Simulation summary

formula	symmetry	system	experiment	method	remark	result
monoclinic magnesium cadmium zinc selenide (MgCd2Zn3Se6)	Cm, No. 8	-	-	DD-r2SCANH	-	theoretical widest gap near the Fermi level 2.690 eV; theoretical gap between filled and empty levels 2.690 eV
orthorhombic CuAlSeTe	I2_12_12_1, No. 24	Va_Te× defect, cell size N_atoms = 32	-	PBEsol	-	theoretical widest gap near the Fermi level 0.797 eV; theoretical gap between filled and empty levels 0.797 eV
hexagonal strontium zinc fluoride (Sr4Zn3F14)	P-62m, No. 189	O_F defect (site 4 of 4), substitution level 1/28	-	r2SCAN	-	theoretical widest gap near the Fermi level 4.809 eV; theoretical gap between filled and empty levels 0.000 eV
monoclinic Mg2Cd2STe3	Pm, No. 6	-	-	LDA	-	theoretical widest gap near the Fermi level 0.751 eV; theoretical gap between filled and empty levels 0.751 eV
rutile-type silica	-	-	optical gap 8.75 eV (single crystal, 290 K, optical absorption threshold)	DD-r2SCANH	-	theoretical widest gap near the Fermi level 9.676 eV; theoretical gap between filled and empty levels 9.676 eV
6H-zinc sulfide	-	Va_S× defect (site 2 of 3), cell size N_atoms = 36	undoped ZnS (6H, P63mc): band gap 3.84 eV	r2SCAN	-	theoretical widest gap near the Fermi level 2.451 eV; theoretical gap between filled and empty levels 2.451 eV
3R beta-CuCNS	-	Co_Cu defect, 12.5% Co-doped	undoped CuCNS (beta, hexagonal (rhombohedral), R3m): band gap 3.6 eV (powder, UV-visible absorption)	PBEsol	doubtful	theoretical widest gap near the Fermi level 1.332 eV
monoclinic cadmium iodide (CdI3)	C2, No. 5	Va_I× defect (site 1 of 4), cell size N_atoms = 32	-	DD-r2SCANH	-	theoretical widest gap near the Fermi level 1.649 eV; theoretical gap between filled and empty levels 0.412 eV; net spin moment of the cell 1 μB; largest spin moment on one atom 0.222 μB